InAl3Sb3As (space group R3m) / DFT-r2SCAN / volume per atom 29 Å³ per atom
SiC (space group Cmmm) / DFT (LDA) / volume per atom 14 Å³ per atom [measured: SiC (24-layer polytype, R3m): volume = 10.37 Å³/atom (diffraction)]
Ag1 Pd4 Y1 (space group No. 216) / r2SCAN+D3(BJ) / volume per atom 17 Å³ per atom
Sr4 Te3 (space group No. 166), uniaxial [11$\bar{2}$0] strain of +2% / MS1 / volume per atom 43 Å³ per atom